Calculated properties

| Crystal | Space group | Case | Functional | Remark | Result | measured |
|---|---|---|---|---|---|---|
| NbNi8 | I4/mmm | - | r2SCAN+rVV10, for the best-conducting or the mean polarisation | above a zero of ε1 at 1.08 eV that is too damped to count | energy of the lowest plasmon for the best-conducting or the mean polarisation 12.68 eV | - |
| tetragonal CuGa₃As₂Te₂ | P-4m2 | - | HSE | - | theoretical band gap 0.9 eV | - |
| triclinic Ca₃Al₃N₅ | P-1 | compare: mixture | RPBE against the same mixture relaxed again | - | energy in RPBE above the mixture of its competing phases -7 meV per atom | - |
| orthorhombic Cr₂O(PO₄) | Pnma | - | r2SCAN+U | - | energy of formation -2.3 eV per atom | - |
| orthorhombic BiSbSe₃ | Pnma | - | HSE06+D3 | - | energy of formation -0.4 eV per atom | - |
| tetragonal Ho₅GaS₄ | I4/m | - | Meep, on r2SCAN | - | wire-grid extinction ratio at 365 nm 14.5 dB; wire-grid transmittance at 365 nm 64 % | - |
| tetragonal CsNaTe | P4/nmm | - | HSE06+D3 | - | theoretical least direct gap 3.22 eV; density 4.22 g/cm³; energy above competing phases -51 meV/atom | - |
| Mg3MoO6 | R3 | - | r2SCANh | - | energy of formation -2.6 eV per atom | - |
| hexagonal Ba₃CrSe₅ | P6₃/mcm | - | r2SCAN+U | - | volume 28 Å³ per atom | - |
| (001)-oriented monoclinic Sc₅O₆ surface | C2/m | - | r²SCAN | - | work function 3.2 eV | - |
| rhombohedral Sc₅SbTe₄ | R-3m | spin-orbit: if heavy | derived from Eliashberg theory (on r2SCAN's linear response, with PBEsol's spin-orbit correction) | - | depairing current density without defects 0.00 MA/cm² | - |
| tetragonal NpRu₂Si₂ | I4/mmm | - | r²SCAN | - | net moment 0.0 μB per atom | - |
| rhombohedral InGeSe | R-3m | - | optB86b-vdW | - | volume 28 Å³ per atom | - |
| tetragonal AgHg₂GaS₄ | I-42m | - | Boltzmann equation in r2SCAN | - | share of the lattice thermal conductivity that is tunnelling between modes at 300 K by the Boltzmann equation in r2SCAN 36.11 %; ratio of the best direction's lattice thermal conductivity to the worst's at 300 K by the Boltzmann equation in r2SCAN 1.53; lattice thermal conductivity in its worst direction at 300 K by the Boltzmann equation in r2SCAN 0.28 W/(m K); mean width of the phonons, as a share of their frequency, at 300 K by the Boltzmann equation in r2SCAN 7.97 %; mean lattice thermal conductivity in r2SCAN at 300 K 0.40 W/(m K) | - |
| cubic FeCo₇ | Im-3m | - | revTPSS | - | energy of formation 0.0 eV per atom | - |
| tetragonal NdCu₂Ge₂ | I4/mmm | - | r²SCAN | - | product of λ and the phonons' mean square energy 79.7 meV²; logarithmic mean energy of the phonons that couple in r2SCAN 13.5 meV | - |
| Mg2GaSbO6 | R3 | - | r²SCAN | - | electronic permittivity by r2SCAN 3.67 | - |
| (101)-oriented tetragonal HgBeSi₂N₄ surface | I-4 | - | r²SCAN | may be polar | surface energy 1.6 J/m² | - |
| α-manganese molybdate | C2/m | - | r²SCAN | - | volume 14 Å³ per atom | volume = 14.23 Å³/atom (diffraction) |
| (011)-oriented orthorhombic La₃HgO₂ surface | Immm | - | r²SCAN | - | work function 2.8 eV | - |
| rhombohedral magnesium orthotellurate (Mg₃TeO₆) | R-3 | - | Boltzmann equation in r2SCAN | - | share of the lattice thermal conductivity that is tunnelling between modes at 300 K by the Boltzmann equation in r2SCAN 7.21 %; ratio of the best direction's lattice thermal conductivity to the worst's at 300 K by the Boltzmann equation in r2SCAN 1.00; lattice thermal conductivity in its worst direction at 300 K by the Boltzmann equation in r2SCAN 8.35 W/(m K); mean width of the phonons, as a share of their frequency, at 300 K by the Boltzmann equation in r2SCAN 1.63 %; mean lattice thermal conductivity at 300 K by the Boltzmann equation in r2SCAN 8.36 W/(m K); mean lattice thermal conductivity in r2SCAN at 300 K in grains of 20 nm 3.48 W/(m K) | - |
| (001)-oriented monoclinic LaMg₃Ir surface | P2₁/m | - | r²SCAN | - | work function 3.6 eV | - |
| rhombohedral barium orthovanadate (Ba₃V₂O₈) | R-3m | - | HSE | - | energy of formation -3.0 eV per atom | - |
| monoclinic CaGa₄O₇ | C2/c | - | HSE | - | theoretical band gap 4.5 eV | - |